First-principles data

When A-type Lu₂O₃ (P3̄m1) is calculated with HSE06@PBE, the theoretical lowest direct band-gap energy E_dir is 5.814 eV. As measured, Lu2O3 (Ia-3) has a band gap of 5.5 eV (optical edge). When langasite-type Sr₃Ga₃Si₂TaO₁₄ is calculated with HSE06, the theoretical lowest direct band-gap energy E_dir is 5.897 eV. We ran HSE06+D3(BJ)-ATM on Hf₂ZrTiO₈ (C222) (under biaxial strain of +2.4% in the (001) plane) and found that its theoretical lowest direct band-gap energy E_dir is 4.654 eV. We ran PBE0@PBE on Na₂TaNbO₆ (P4/mmm) (under biaxial strain of -3% in the (001) plane) and found that its theoretical lowest direct band-gap energy E_dir is 4.728 eV.